{"formula": "rhombohedral ordered Mg0.5Zn0.5Se(11-20)", "sg": "R3m, no. 160", "case": "8.3 Å thin film", "xc": "HSE06@PBE", "IP [eV]": 6.64}
{"formula": "monoclinic Al1 N6 Sc3 Y2(010)", "sg": "C2/m, no. 12", "case": "9.7 Å thin film", "xc": "B3LYP", "IP [eV]": 3.40}
{"formula": "trigonal Al1 B1 N2(11-20)", "sg": "P3m1, no. 156", "case": "7.1 Å thin film", "xc": "GGA-PBEsol", "IP [eV]": 5.03}
{"formula": "α-tin selenide", "sg": "Pnma, no. 62", "case": "ultrathin sheet, 1 ML", "xc": "r²SCAN+rVV10", "IP [eV]": 4.46, "measured": "SnSe (orthorhombic (GeS-type, Pnma)): ionisation energy = 4.92 eV ((100) face, XPS secondary cut-off)"}
{"formula": "Al2CO", "sg": "P-6m2", "case": "(11-20) surface, 8.6 Å film", "xc": "GGA-PBE", "IP [eV]": 5.09}
{"formula": "orthorhombic As3 B2 Ga1(100)", "sg": "Imm2, no. 44", "case": "5.4 Å thin film", "xc": "r²SCAN", "IP [eV]": 5.55}
{"formula": "trigonal Al1 Ga1 In1 Sb3(11-20)", "sg": "P3m1, no. 156", "case": "8.9 Å thin film", "xc": "HSE06", "IP [eV]": 5.08}
{"formula": "SnGeBi4Te8", "sg": "C2/m", "case": "sheet, 2 layers", "xc": "LDA", "IP [eV]": 5.13}
{"formula": "tetragonal zirconia(100)", "sg": "P42/nmc, no. 137", "case": "5.4 Å thin film", "xc": "GGA-PBE", "IP [eV]": 4.69}
{"formula": "monoclinic ordered Mg0.2Zn0.8O(100)", "sg": "C2/m, no. 12", "case": "4.3 Å thin film", "xc": "r²SCAN", "IP [eV]": 5.08}
{"formula": "rock salt barium sulfide(110)", "sg": "Fm-3m, no. 225", "case": "6.7 Å thin film", "xc": "GGA-PBEsol", "IP [eV]": 3.48, "measured": "BaS (cubic, Fm-3m): ionisation energy = 4.9 eV (298 K, photoelectric threshold)"}
{"formula": "wurtzite GaN", "sg": "P63mc", "case": "(10-10) surface, 8.3 Å film", "xc": "HSE06@PBE", "IP [eV]": 6.54, "measured": "GaN (P63mc): ionisation energy = 7.5 eV (p-type; sum of electron affinity and band gap)"}